First-principles data

According to HSE06 hybrid DFT, MgZn₃S₄ [P4̄3m] has a computed band-gap energy of 3.58 eV. In experiments on Zn0.75Mg0.25S (alloy, P63mc), the band gap is 3.95 eV (film, 300 K, optical transmission).
At the phonons at Γ and the response to a field (r²SCAN) level, stannite Cu₂ZnSiTe₄ [I4̄2m] (temperature: 600, bands: hse06, carriers: holes, doping: 19) shows a low-frequency dielectric constant used as input to AMSET of 12.9 and a polar phonon effective energy ħω_eff of 24 meV.